{"formula": "Ti4C3N", "sg": "Pm-3m", "case": "+1.6% biaxial strain in the (001) plane, other dimensions held", "xc": "DFT-PBEsol", "density of states within about 0.2 eV of the Fermi level [states/eV per atom]": 0.230, "energy relative to the unstrained cell [meV/atom]": 10.14, "mean in-plane stress, positive in tension [GPa]": 10.17}
{"formula": "hexagonal boron nitride", "case": "at 3 GPa", "xc": "rev-vdW-DF2", "change in volume [%]": -6.323}
{"formula": "Fe5Co4Ni", "sg": "P4/mmm", "xc": "DFT (r2SCAN)", "net moment [μB/atom]": 2.33, "measured": "Fe5Co4Ni (alloy, Im-3m): saturation moment per atom 2.126 μB (300 K, VSM saturation at room temperature)"}
{"formula": "Sn2GeSi3N8", "sg": "Pm", "case": "-3% biaxial strain in the (001) plane", "xc": "DFT-PBEsol", "volume [Å³/atom]": 12.1}
{"formula": "rock salt tin monophosphide", "xc": "BLYP", "density of states within about 0.2 eV of the Fermi level [states/eV per atom]": 0.328}
{"formula": "Fe2P-type barium chloride", "xc": "HSE06@PBE", "calculated band gap [eV]": 5.83}
{"formula": "ScAlN2", "sg": "P-6m2", "xc": "DFT-PBEsol", "volume [Å³/atom]": 11.6}
{"formula": "TiW3", "sg": "P2/m", "xc": "r2SCAN+rVV10", "volume [Å³/atom]": 15.7}
{"formula": "Sb3N5", "sg": "Imm2", "xc": "DFT (LDA)", "remark": "doubtful: it relaxed to a cell whose proportions differ from the given one's by over 8%", "volume [Å³/atom]": 12.8}
{"formula": "CoSi (cobalt monosilicide)", "sg": "Fm-3m", "xc": "DFT-PBEsol", "density of states within about 0.2 eV of the Fermi level [states/eV per atom]": 0.719, "energy relative to the P213 structure [meV/atom]": 760.5}
{"formula": "Mg2GeO2Se2", "sg": "Cm", "case": "-4.5% uniaxial strain along [010], other dimensions held", "xc": "DFT-PBEsol", "remark": "doubtful", "hole mass (harmonic mean over directions) [m_e]": 1.287}
{"formula": "CsRbAgAsCl6", "sg": "F-43m", "case": "on the lattice of CsRbAgSbCl6", "xc": "DFT-PBEsol", "hole mass (harmonic mean over directions) [m_e]": 0.428}
{"formula": "La2ScRuO6", "sg": "P4/mmm", "case": "at 6 GPa", "xc": "DFT-PBE", "net moment [μB/atom]": 0.07}
{"formula": "HfSi2N4", "sg": "Cc", "case": "-2.4% uniaxial strain along [100]", "xc": "DFT-PBE", "longest distance from Si to its first shell of neighbours [Å]": 1.917, "mean transverse strain [%]": 0.591}
{"formula": "TiMoN", "sg": "I-4m2", "case": "+2% uniaxial strain along [001], other dimensions held", "xc": "DFT-PBEsol", "mean distance to the nearest neighbour [Å]": 2.068, "shortest distance from Mo to its first shell of neighbours [Å]": 2.061, "longest distance from Mo to its first shell of neighbours [Å]": 2.102}
{"formula": "Pb2TiVS6", "sg": "Pmm2", "xc": "DFT-PBE", "calculated band gap [eV]": 0.00}
{"formula": "C2/c ferrous metasilicate clinopyroxene", "case": "spins ferromagnetic", "xc": "hybrid DFT (HSE06)", "net moment [μB/atom]": 0.80}
{"formula": "TaNbO5", "sg": "P2/m", "case": "-0.5% biaxial strain in the (010) plane", "xc": "DFT-PBEsol", "remark": "doubtful", "mean electron mass [m_e]": 0.63}
{"formula": "GaBP2", "sg": "P-4m2", "xc": "PET-MAD-S 1.6 (machine-learned potential)", "energy of formation [eV/atom]": -0.29}
{"formula": "KLaTi2O6", "sg": "Amm2", "xc": "DFT-PBEsol", "calculated smallest direct gap [eV]": 2.452}
{"formula": "CdSnPAs", "sg": "R3m", "case": "-0.8% uniaxial strain along [0001]", "xc": "PBE+D3", "volume [Å³/atom]": 27.6}
{"formula": "WMoSe2Te2", "sg": "P-6m2", "case": "-2.4% biaxial strain in the (0001) plane", "xc": "DFT (LDA)", "volume [Å³/atom]": 20.7}
{"formula": "GaAlO3", "sg": "R3", "xc": "GW (G0W0 from PBEsol)", "calculated smallest direct gap [eV]": 6.362, "measured": "GaAlO3 (alloy, R-3c): band gap 6.45 eV (film, XPS energy-loss onset)"}
{"formula": "InAlO3", "sg": "R3c", "xc": "DFT-PBEsol", "elastic constant C13 [GPa]": 92.41, "elastic constant C33 [GPa]": 251.0, "elastic constant C44 [GPa]": 93.67}
{"formula": "Ag2InNbO5", "sg": "P4mm", "xc": "DFT (r2SCAN)", "remark": "doubtful: the gap is so narrow that the bands may be inverted", "mean electron mass [m_e]": 0.28}
{"formula": "Sc2AlN3", "sg": "R3", "xc": "DFT-PBE", "lowest optical phonon at the zone centre (negative if imaginary) [cm⁻¹]": 165.1, "mean electronic relative permittivity": 6.489, "long-wavelength refractive index (mean over directions)": 2.547, "birefringence (extraordinary less ordinary index)": 0.121}
{"formula": "ScInN2", "sg": "C2/m", "xc": "PET-MAD-S 1.6+D3(BJ) (machine-learned potential)", "volume [Å³/atom]": 11.8}
{"formula": "Cs2PbO3", "sg": "Cmc2_1", "case": "at 2 GPa", "xc": "HSE06@PBE", "calculated band gap [eV]": 3.09}
{"formula": "Ag5CuSn2", "sg": "Pm", "case": "-2% uniaxial strain along [010]", "xc": "DFT (r2SCAN)", "density of states within about 0.4 eV of the Fermi level [states/eV per atom]": 0.251, "energy relative to the unstrained cell [meV/atom]": 2.028, "uniaxial stress, positive in tension [GPa]": -1.869}
{"formula": "HfZr2TiO8", "sg": "Cm", "xc": "WC", "energy of formation [eV/atom]": -3.48}
{"formula": "K2NaCl3", "sg": "I4/mmm", "case": "-3% biaxial strain in the (001) plane, other dimensions held", "xc": "vdW-DF-cx", "hole mass (harmonic mean over directions) [m_e]": 1.708, "energy relative to the unstrained cell [meV/atom]": 9.301, "mean in-plane stress, positive in tension [GPa]": -1.901}
{"formula": "SnGe2SiO8", "sg": "Cmm2", "case": "+1% biaxial strain in the (001) plane", "xc": "DFT-PBE", "volume [Å³/atom]": 10.1}